formula; symmetry; case; theory; remark; result; experiment
PtS2; Fd-3m; -; LDA; -; calculated band gap 1.2 eV; PtS2 (P-3m1): band gap = 0.95 eV (layer-type structure)
33R-SiC; R3m; -; HSE06; -; calculated lowest direct band-gap energy E_dir 4.131 eV; SiC (cubic, F-43m): smallest direct gap = 6.0 eV (300 K)
rhombohedral Mg2Zn3SSe4; R3m, #160; -; GGA-PBEsol; -; conduction-band effective mass 0.13 m0; -
monoclinic Sc2Te3; C2/c, #15; -; WC; doubtful: it includes the strain energy of another functional's geometry; formation enthalpy -1.2 eV/atom; -
cubic perovskite SrFeO3; Pm-3m; +3% biaxial strain in the (110) plane; r²SCAN; -; "density of states within about 0.2 eV of the Fermi energy 0.135 states/eV per atom; spin polarization near E_F 47.07 %; maximum local spin moment 3.375 μB; E_strained − E_unstrained 19.92 meV per atom; mean in-plane stress σ_∥ (positive = tensile) 9.098 GPa"; unstrained SrFeO3 (cubic perovskite, Pm-3m): ordered moment = 2.7 μB (for Fe, 77 K, stoichiometric, helical order)
tetragonal ordered SrSe0.8Te0.2; I4/m, #87; -; GGA-PBEsol; -; hole eff. mass (directional harmonic avg.) 0.392 m0; -
monoclinic Bi3SbS4Te2; Cm, #8; -; HSE06+D3(BJ); doubtful: the cell and its end members may not have kept one structure; enthalpy of mixing ΔH_mix from the R3m end members Bi2S2Te and Sb2S2Te -7.159 meV per atom; -
rocksalt BaO; -; -2.4% biaxial strain parallel to (001); GGA-PBEsol; without LO-TO splitting; highest Γ-point phonon frequency 141 cm^-1; unstrained BaO (Fm-3m): highest zone-centre phonon = 146 cm⁻¹ (infrared TO mode)
orthorhombic Ni2PdSe4; Cmmm, #65; -; r2SCAN-L; -; density of states within about 0.4 eV of the Fermi energy 0.659 states/eV per atom; -
monoclinic InGaSTe2; Cc, #9; -1.5% biaxial strain parallel to (001); evGW@r2SCAN; -; calculated lowest direct band-gap energy E_dir 2.522 eV; -
Sr2GaSi3; Pmm2; -; GGA-PBEsol; -; formation enthalpy -0.5 eV/atom; -
orthorhombic V4Ni; Fmmm, #69; -; PBEsol+DMFT; -; "largest long-lived d-shell local moment in the paramagnetic state 0.406 μB; largest instantaneous d-shell moment m_inst 1.968 μB; m*/m_band 1.386"; -
trigonal YScGaN3; P3m1, #156; uniaxial strain ε = +0.5% along [1-100]; PBEsol on HSE06 bands + spin-orbit coupling; -; "direction-averaged μ_e at 300 K 269.9 cm2/V·s; μ_e along the stress axis at 300 K 251.9 cm2/V·s; electron mobility μ_e at 300 K averaged over directions normal to the stress axis 278.9 cm2/V·s; isotropically averaged hole mobility (T = 300 K) 129.2 cm2/V·s; hole mobility along the stress direction at 300 K 56.77 cm2/V·s; mean transverse hole mobility μ_h (⊥ loading axis, T = 300 K) 165.4 cm2/V·s"; -
orthorhombic BeCd2Zn2Se5; Imm2, #44; -; r²SCAN; -; hole eff. mass (directional harmonic avg.) 0.302 m0; -
Cu2ScGaS4; I-4; -; r²SCAN; -; formation enthalpy -1.0 eV/atom; -
orthorhombic Ta3NiPt; Fmm2, #42; -; HSE06; -; calculated band gap 0.0 eV; -
tetragonal LiCu2VS4; P-42m, #111; -; LDA; -; "hole eff. mass (directional harmonic avg.) 0.790 m0; Voigt–Reuss–Hill shear modulus 14.53 GPa; isotropic Young's modulus in the Voigt–Reuss–Hill (VRH) scheme 37.94 GPa; elastic modulus C11 104.0 GPa; elastic modulus C12 19.15 GPa; elastic modulus C13 7.64 GPa"; -
tetragonal Co3Ge; I4/mmm, #139; -; r²SCAN; -; "average v_F 2.806 10⁵ m/s; spin polarization near E_F -50.82 %"; -
ScClI2; C2/m; -; r2SCAN+D3(BJ); -; hole eff. mass (directional harmonic avg.) 0.835 m0; -
orthorhombic CsBi2F7; Cmmm, #65; -; PET-MAD-S 1.6 (machine-learned potential); -; formation enthalpy -2.7 eV/atom; -
cubic Nb3Rh; Fm-3m, #225; -; HSEsol; -; density of states within about 0.2 eV of the Fermi energy 0.442 states/eV per atom; -
HfNi4Cu; F-43m; on the lattice of TaNi4Cu; r²SCAN; -; "density of states within about 0.2 eV of the Fermi energy 0.551 states/eV per atom; orientationally averaged unscreened plasma frequency 4.015 eV; ρ × λ (directional average) 11.42 10⁻¹⁶ Ω m²"; -
tetragonal LaAgSi; I-4m2, #119; -; MACE-MPA-0 (machine-learned potential); -; "Voigt–Reuss–Hill shear modulus 29.51 GPa; isotropic Young's modulus in the Voigt–Reuss–Hill (VRH) scheme 78.08 GPa; elastic modulus C11 109.1 GPa; elastic modulus C12 52.19 GPa; elastic modulus C13 54.46 GPa; elastic modulus C33 121.8 GPa"; -
tetragonal Ti4PdHg; P4/mmm, #123; in the unit cell of Zr4PdHg; SevenNet-l3i5 (machine-learned potential); without LO-TO splitting; highest Γ-point phonon frequency 212 cm^-1; -